Calculated properties

| Formula | Space group | System | Functional | Remark | Result | lab value |
|---|---|---|---|---|---|---|
| FeCo | R-3m | - | WC | - | net spin moment 1.88 μ_B/atom | FeCo (Pm-3m): saturation moment per atom = 2.5 μB (0 K) |
| HfNi4As2 | P42/mnm | (001) surface, 9.4 Å film | DFT (PBE) | - | surface energy per unit area 1.52 J/m^2 | - |
| (110)-oriented Pd₂CoMn surface | Pmmm | film 8.9 angstroms in thickness | r2SCAN meta-GGA | - | electron work function 4.60 eV | - |
| (100)-oriented tetragonal barium metaplumbate surface | I4/mcm | film 12.0 angstroms in thickness | DFT (PBEsol) | - | surface energy per unit area 0.81 J/m^2 | - |
| (11-20)-oriented WZ indium arsenide surface | - | film 6.4 angstroms in thickness | HSEsol | - | calculated minimum direct band gap 1.760 eV | InAs (wurtzite, P63mc): band gap = 0.44 eV (nanostructure, 300 K, polarized photocurrent spectroscopy) |
| (111)-oriented L12 Zn₃Mn surface | - | film 8.8 angstroms in thickness | DFT (PBE) | not the ground state | electron work function 4.37 eV | - |
| PtTe | R-3m | sheet, 1 layer | SevenNet-l3i5 (machine-learned potential) | doubtful: it includes the strain energy of another functional's geometry | enthalpy of formation -0.35 eV per atom | - |
| Ga₃AlCaO₇ | P1 | - | DFT (PBE) | - | mean separation ⟨d⟩ between aluminum and its 4 closest neighbors 1.786 Å | - |
| (11-20)-oriented Mg₂BaP₂ surface | P-3m1 | film 11.0 angstroms in thickness | DFT (PBE) | - | CBM depth below vacuum 2.74 eV | - |
| Sn₂Ge₃Si₇ | Cm | - | SevenNet-l3i5 (machine-learned potential) | - | enthalpy of formation 0.09 eV per atom | - |
| Si₅C₃Sn₂ | Cm | - | SCAN | - | DOS within ~0.4 eV of EF 0.178 states/eV per atom | - |
| (11-20)-oriented ordered Si₀.₅Ge₀.₅ surface | P3m1 | H-passivated thin film, t = 7.9 Å | DFT-LDA | - | ionization energy 4.67 eV | - |
| GeSb2Te4 | R3m | sheet, 1 layer | SCAN | doubtful | CBM depth below vacuum 4.29 eV | - |
| (110)-oriented PtNa₂H₆ surface | Fm-3m | film 7.7 angstroms in thickness | r2SCAN meta-GGA | - | geometric slab thickness excluding atomic radii 7.401 Å; minimum interatomic distance 1.627 Å | - |
| ordered W₀.₅Mo₀.₅S₂ | R3m | - | PBE+D3(BJ) | - | cell parameter a 3.155 Å; lattice constant c 36.07 Å | - |
| (10-10)-oriented wurtzite mercury telluride surface | P6₃mc | film 15.9 angstroms in thickness | PBEsol+D3(BJ) | - | CBM depth below vacuum 4.74 eV | HgTe (F-43m): electron affinity = 5.5 eV |